First-principles data

| Compound | Space group | Case | Theory | Remark | Result | experimental value |
|---|---|---|---|---|---|---|
| Ba3V2O8 | R-3m | - | RPBE | without LO-TO splitting | highest zone-center phonon frequency 827 cm-1 | - |
| Ba8Sn4S15 | Pca21, #29 | - | BLYP | it relaxed far from the starting structure | formation energy -1.54 eV/atom | - |
| CsLu7S11 | Cmce | - | r2SCAN meta-GGA | - | cohesive energy 5.62 eV per atom | - |
| chalcopyrite CuInSe2 | I-42d | - | vdW-DF3-opt2 | - | longitudinal speed of sound 3.89 km/s; transverse speed of sound 1.91 km/s; Debye temperature 216 K | longitudinal speed of sound = 3.77 km/s (diamond-like, literature experiment), transverse speed of sound = 1.982 km/s (polycrystal, 295 K, ultrasonic pulse-echo), Debye temperature = 218 K (chalcopyrite) |
| K2PdSe10 | Pbam, #55 | - | r2SCAN0 | - | volume 30.3 Å³/atom | - |
| SrHI3O9 | P21/c, #14 | r2SCAN-optimized structure | DD-RSH-CAM with spin-orbit coupling | - | theoretical least direct gap 6.05 eV | - |
| Fe2BP3O12 | P63/m | - | BEEF-vdW | in its own antiferromagnetic order | net magnetic moment 0.00 μB/atom | - |
| wurtzite MgTe | - | - | optB88-vdW | - | theoretical least direct gap 2.40 eV | band gap = 3.49 eV (β, wurtzite, direct) |
| Na2CdGe2Se6 | Cc, #9 | - | vdW-DF3-opt2 | - | formation energy -0.57 eV/atom | - |
| Tl2O | R-3m, #166 | - | revPBE+D3 | - | formation energy -0.55 eV/atom | formation enthalpy = -178.7 kJ/mol (298 K) |
| orthorhombic Sb2Se3 | Pnma, #62 | - | vdW-DF3-opt2 | - | lattice constant a 11.856 Å; lattice constant b 4.022 Å; lattice constant c 11.460 Å | a = 11.68 Å (300 K, on the paper's own axes) |
| C15 YFe2 | Fd-3m, #227 | - | vdW-DF3-opt2 | - | net magnetic moment 0.96 μB/atom | saturation moment per atom = 0.967 μB (cubic, magnetization) |
| Pb3Bi(PO4)3 | Cc, #9 | - | r2SCAN+D3 | - | formation energy -2.10 eV/atom | - |
| ZnSe | - | - | PET-OMat, harmonic, on a structure that the potential relaxed and DFT didn't | without LO-TO splitting | highest zone-center phonon frequency 195 cm-1 | highest zone-centre phonon = 205 cm⁻¹ (zinc blende, powder, 300 K, Raman scattering) |
| CeRu4Sb12 | Im-3 | - | r2SCAN meta-GGA | - | bulk modulus 103 GPa | bulk modulus = 96.6 GPa (filled skutterudite, single crystal, 4.2 K, ultrasonic phase comparison) |
| beta-pyrochlore CsOs2O6 | - | - | DFT (PBE) | - | volume 14.9 Å³/atom | - |
| C15 LaPt2 | Fd-3m, #227 | - | r2SCAN meta-GGA | - | volume 19.9 Å³/atom | volume = 19.63 Å³/atom (diffraction) |
| BaMn2P2 | I4/mmm, #139 | - | rVV10 | - | bulk modulus 86 GPa | - |
| Tl2Ba2CaCu2O8 | I4/mmm, #139 | - | vdW-DF-cx | - | longitudinal speed of sound 4.64 km/s; transverse speed of sound 2.57 km/s; Debye temperature 348 K | Debye temperature = 254 K |
| BaIrO3 | Pm-3m, #221 | - | HSEsol | - | net magnetic moment 0.20 μB/atom | BaIrO3 (C2/m): net moment = 0.006 μB/atom (a weak ferromagnet's, saturated only at 20 T, at 5 K) |
| BiMg2VO6 | Pnma | - | PBE0 | - | static dielectric constant 11.7 | - |
| D022 TiAl3 | I4/mmm, #139 | - | r2SCAN meta-GGA | - | lattice constant a 3.826 Å; lattice constant c 8.580 Å | a = 3.848 Å (tetragonal) |
| trirutile NiTa2O6 | - | - | DFT (PBEsol) | of the electrons alone, at long wavelengths | refractive index 2.66; birefringence 0.0300 | - |
| Pb2NbO2(SeO3)2Cl | P21 | - | LAK | - | formation energy -1.67 eV/atom | - |